Computed values

Q: What does WC give for Cd4S3Se (R-3m) (under an applied pressure of 1.5 GPa)?
A: The volume per atom is 20 Å^3/atom.

Q: What does SevenNet-0 (machine-learned potential) give for Ni2Cu (I4/mmm)?
A: The ΔH_f is 0.4 eV atom⁻¹.

Q: What does LDA give for tetragonal LiH2N (under +2.25% shear between [001] and [110]) (remark: doubtful)?
A: The m_h* (harmonic average over directions) is 4.243 m_e.

Q: What does PBE0@PBE give for LiZnF3 (Cmcm) (under an applied pressure of 16 GPa)?
A: The computed E_g^dir is 8.525 eV.

Q: What does r2SCAN give for CaCdZn10 (P6/mmm)?
A: The volume per atom is 17 Å^3/atom.

Q: What does PBEsol give for KLiTa2O6 (C2) ((010) biaxial strain, ε = -1%)?
A: The volume per atom is 14 Å^3/atom.

Task: estimate the PBE result for MgCdS2 (R-3m) (-2.4% axial strain in the [11-20] direction).
Answer: mean ε_trans 0.641 %

Task: estimate the WC result for Au4InBi (R3).
Answer: volume per atom 20 Å^3/atom

Q: What does PET-OMat-S (machine-learned potential) give for IrCo (R-3m) (+1.6% axial strain in the [11-20] direction) (remark: not the ground state)?
A: The volume per atom is 13 Å^3/atom.

Task: estimate the PBEsol result for PdSe (palladium monoselenide) (P42/m) (-2% axial strain in the [100] direction).
Answer: c-axis lattice parameter 6.955 Å, density 7.920 g/cm^3, mean distance to the closest neighbouring atom 2.432 Å, shortest center-to-vertex distance in the Pd coordination polyhedron 2.424 Å, d_max from Pd to its first coordination shell 2.458 Å and mean ε_trans 0.791 %
Measurements on unstrained PdSe (B34, P42/m) find a = 6.73, c = 6.91 Å. Measurements on unstrained PdSe (P42/m) find a density of 7.8 g/cm³.

Task: estimate the r2SCAN result for B2 PtAl.
Answer: mean density of states in a window of roughly ±0.2 eV centred on E_F 0.306 states/eV per atom and mean Fermi speed 10.83 10⁵ m/s

Task: estimate the r2SCAN result for ZrSe2 (zirconium(IV) selenide) (Fm-3m).
Answer: volume per atom 24 Å^3/atom

Task: estimate the SevenNet-0 (machine-learned potential) result for La2ScAlO6 (R-3) ((0001) biaxial strain, ε = +1.6%).
Answer: volume per atom 13 Å^3/atom

Q: What does vdW-DF-cx give for PbTi2HfO6 (R32)?
A: The mean density of states in a window of roughly ±0.2 eV centred on E_F is 0.475 states/eV per atom, the spin polarization around the Fermi energy is 41.23 % and the highest spin moment of any atom is 0.623 μ_B.

Task: estimate the PBE result for Ta2O5 (ditantalum pentoxide) (Cm) (+0.8% axial strain in the [001] direction).
Answer: volume per atom 13 Å^3/atom
Experiment gives unstrained Ta2O5 (Pmmm) a volume of 12.73 Å³/atom (diffraction).

Q: What does PBEsol give for HfTaNb4N6 (P3m1)?
A: The computed energy band gap is 0.0 eV.

Task: estimate the LDA result for BaTiV2O8 (I-4m2) (under an applied pressure of 1.5 GPa).
Answer: lattice constant a 7.163 Å, c-axis lattice parameter 6.025 Å, density 4.458 g/cm^3, mean distance to the closest neighbouring atom 1.809 Å, shortest center-to-vertex distance in the Ti coordination polyhedron 2.109 Å and d_max from Ti to its first coordination shell 2.188 Å

Task: estimate the PBE result for LiCuIn2Te4 (I-4).
Answer: ΔH_f -0.4 eV atom⁻¹

Task: estimate the RPBE result for Mg3F2Br4 (I4/mmm) ((001) biaxial strain, ε = +1.2%).
Answer: volume per atom 28 Å^3/atom

Q: What does LDA give for a 2D slab of SnS2 (stannic sulfide) (ε_biax = +1.5% in plane)?
A: The CBM depth below vacuum is 5.5 eV.

Task: estimate the LDA result for TiIn2Bi2As (P-6m2) (under an applied pressure of 1 GPa).
Answer: computed energy band gap 0.0 eV

Q: What does PBEsol give for RbScTi2O6 (I-42m) (under an applied pressure of 10 GPa)?
A: The computed energy band gap is 2.1 eV.

Task: estimate the PBE+D3(BJ) result for WMoS2Se2 (R3m) (under an applied pressure of 3 GPa).
Answer: lattice constant a 3.193 Å, c-axis lattice parameter 35.95 Å, density 7.879 g/cm^3, mean distance to the closest neighbouring atom 2.438 Å, shortest center-to-vertex distance in the Se coordination polyhedron 2.514 Å and d_max from Se to its first coordination shell 2.520 Å

Task: estimate the PBE result for spinel nickel(II) chromite (Fd-3m).
Answer: volume per atom 10 Å^3/atom
In experiments on it, the volume is 10.24 Å³/atom (302 K, diffraction).